β-WB by DFT-PBEsol -> compression modulus 361 GPa [experiment: WB (I41/amd): bulk modulus 381 GPa (powder, radial X-ray diffraction in a diamond anvil cell to 36 GPa)]
Sr3IrO6 (P21/c) by r2SCAN+rVV10 -> compression modulus 119 GPa
Al6 Ni1 Pt3 (P-3m1, trigonal) by DFT-r2SCAN -> compression modulus 162 GPa
Ag1 La3 S7 Sn1 (P6_3, hexagonal) by DFT-r2SCAN -> compression modulus 61 GPa
Al1 C3 Sc3 (Pnma, orthorhombic) by DFT-r2SCAN -> compression modulus 148 GPa
Ba1 Nb3 O9 Rb1 Ta2 (P4mm, tetragonal) by DFT-r2SCAN -> compression modulus 207 GPa
Ir (Cm, monoclinic) by DFT-r2SCAN -> compression modulus 246 GPa [experiment: Ir (fcc, Fm-3m): bulk modulus 371 GPa (298 K, annealed)]
O2 Ru1 (Pa-3, cubic) by DFT-r2SCAN -> compression modulus 267 GPa [experiment: bulk modulus 399 GPa (cubic Pa-3)]
Sc2ZrSi2 (P4/mbm) by DFT-r2SCAN -> compression modulus 104 GPa
Al1 Mn1 W8 (P4/m, tetragonal) by DFT-r2SCAN -> compression modulus 253 GPa
Cu1 Ga1 O6 Sc2 Zn1 (C2/m, monoclinic) by DFT-r2SCAN -> compression modulus 167 GPa
B6 Hf2 W1 (R-3m, rhombohedral) by DFT-r2SCAN -> compression modulus 280 GPa